When rhombohedral Bi is calculated with LAK, Reuss's bound, as under hydrostatic pressure, the bulk modulus B is 17 GPa. When Bi (R-3m) is measured, the bulk modulus is 33 GPa (298 K).
When MgCa2Si2O7 in P-421m is calculated with r²SCAN+D4, the lattice constant a is 7.799 Å and the unit cell dimension c is 4.968 Å. When it is measured, a = 7.84, c = 5.01 Å (åkermanite).
When iron carbide (Fe7C3) in Pnma is calculated with PBE+D3, the C33 is 448 GPa, the C44 is 122 GPa and the C66 is 68.3 GPa.
We ran rVV10 on AlTi3C2 MAX phase (remark: without LO-TO splitting) and found that its top zone-centre optical mode is 644 cm-1. As measured, AlTi3C2 (P63/mmc) has a highest zone-centre phonon of 658 cm⁻¹ (Raman scattering).